## Hf2SnSiO8 (I-4m2), +1% biaxial strain in the (001) plane
PBE0 results
computed lowest direct bandgap: 6.181 eV

## PbSi3O8 (#71)
PBEsol results
computed lowest direct bandgap: 2.047 eV

## Zn2STe (#156), (11-20) in-plane biaxial strain of -0.75%
HSE06@PBE results
computed lowest direct bandgap: 1.087 eV

## GeBi4Te7 (#164)
rVV10 results
computed lowest direct bandgap: 0.388 eV
experimental value: band gap 0.17 eV (layered, alternating Bi2Te3 quintuple and GeBi2Te4 septuple layers, PbBi4Te7 type, single crystal, 23 K, ARPES)

## tin silicide (SnSi5) (#36)
LDA results
computed lowest direct bandgap: 0.345 eV

## SnSi5C6 (#8)
PBEsol results
computed lowest direct bandgap: 1.172 eV

## AgCuCl2 (P-4m2)
HSE06 results
computed lowest direct bandgap: 2.692 eV

## lithium indium tin oxide (LiInSn2O6) (#25)
PBEsol results
computed lowest direct bandgap: 0.943 eV